Computed values

Formula; experiment; Functional; Volume per atom [Å3/atom]
D022 MoAl3; MoAl3 (Cm): volume 15.11 Å³/atom (diffraction); PBEsol; 15